Computed values

With PBEsol+SOC, we obtain for UPtGa5 (P4/mmm) (remark: not the ground state) a calculated band gap of 0.00 eV. As measured, it has a band gap of 0 eV (a metal, no gap). With DFT-HSE06, we obtain for monoclinic Al4NP2Sb (Pm) (using the Ga4NP2Sb cell parameters) a calculated band gap of 0.00 eV. With M11-L, we obtain for TiIr7 (Fm-3m) a calculated band gap of 0.00 eV. Calculations on monoclinic CdAg3 (C2/m) with DFT-r2SCAN yield a calculated band gap of 0.00 eV. Calculations on C8H8OS2 (P-1) (+1.5% biaxial strain in the (001) plane) with HSE06+D3(BJ) yield a calculated band gap of 2.83 eV. Calculations on monoclinic C2HgN2Se2 (P2_1/c) with DFT-r2SCAN yield a calculated band gap of 2.42 eV. With DFT-PBEsol, we obtain for cubic Mg4GaPb (Fd-3m) a calculated band gap of 0.00 eV. With TASK, we obtain for monoclinic MnV5B8 (C2) a calculated band gap of 0.00 eV. With DFT-HSE06, we obtain for Ta2N (P-31m) (+1.2% uniaxial strain along [1-100]) a calculated band gap of 0.00 eV. Experimentally, unstrained Ta2N (hexagonal, P63/mmc) has a band gap of 0 eV (metallic, no gap). Calculations on tetragonal Ba5SrLa2Cd8 (I4/mmm) (using the Ba5SrLa2In8 cell parameters) with HSE12 yield a calculated band gap of 0.00 eV. With HSE06+D3(BJ), we obtain for triclinic C14H6Br2O2 (P-1) (under 2 GPa) a calculated band gap of 2.04 eV. Calculations on CdZn2STe2 (C222) (-1% biaxial strain in the (001) plane) with DFT-HSE06 yield a calculated band gap of 0.65 eV. With r²SCAN+rVV10, we obtain for rhombohedral Bi4SSeTe4 (R3m) (uniaxial [11-20] strain of -2%) a calculated band gap of 0.33 eV. Calculations on rhombohedral Na4HgP2 (R-3m) (uniaxial [0001] strain of +1.5%) with GW (G0W0 from PBE) yield a calculated band gap of 1.80 eV. With TASK, we obtain for cubic SrPtPb (P2_13) (+3% equibiaxial strain in (001), other strain components zero) a calculated band gap of 0.00 eV. Calculations on trigonal CoCuSn2 (P-3m1) with WC yield a calculated band gap of 0.00 eV. Calculations on KLuO2 (P63/mmc) (at 10 GPa) with DFT-HSE06 yield a calculated band gap of 5.70 eV. Calculations on WTi2Se6 (P-31m) with PBEsol+SOC yield a calculated band gap of 0.00 eV. Calculations on monoclinic Pb2Zn2STe3 (C2/m) with DFT-r2SCAN yield a calculated band gap of 0.00 eV. Calculations on trigonal CsMnFeCl6 (P-31c) with DFT-HSE06 (remark: not the ground state) yield a calculated band gap of 2.36 eV. With PBEsol+SOC, we obtain for orthorhombic OsSnPb (Ima2) a calculated band gap of 0.00 eV. Calculations on monoclinic Mg3MoO6 (C2/m) with DFT-HSE06 yield a calculated band gap of 3.19 eV. Calculations on orthorhombic Ru2CoNiSi4 (Cmmm) ((010) in-plane biaxial strain of +1%) with DFT-r2SCAN yield a calculated band gap of 0.00 eV. With DFT-PBEsol, we obtain for L12 FePt3 (uniaxial [111] strain of +0.8%) (remark: not the ground state) a calculated band gap of 0.00 eV. With AM05, we obtain for hexagonal CaLiBi (P6_3/mmc) a calculated band gap of 0.00 eV. With DFT-HSE06, we obtain for cubic BaSrAgBi (F-43m) ((111) in-plane biaxial strain of -1%) a calculated band gap of 0.15 eV. With DFT-HSE06, we obtain for trigonal Al2CuInO5 (P3m1) (using the Sc2CuInO5 cell parameters) a calculated band gap of 0.00 eV. Calculations on rhombohedral Rb2CaSe2O8 (R-3m) with DSH yield a calculated band gap of 8.56 eV. With r²SCAN+SOC, we obtain for tetragonal LuInSn2 (P4/nmm) (+3% shear, axes [110] and [001]) a calculated band gap of 0.00 eV. Calculations on orthorhombic MoPtSi (Cmmm) with OFR2 yield a calculated band gap of 0.00 eV. With HSE06+D3(BJ), we obtain for Bi2Te3-type In2Te3 (R-3m) (+2.25% uniaxial strain along [11-20], other dimensions held) a calculated band gap of 0.00 eV. As measured, unstrained In2Te3 (sphalerite, F-43m) has a band gap of 1.04 eV. Calculations on tetragonal plumbic oxide (I4_1/amd) with DFT-HSE06 yield a calculated band gap of 0.77 eV. In experiments on PbO2 (β, P42/mnm), the optical gap is 1.7 eV.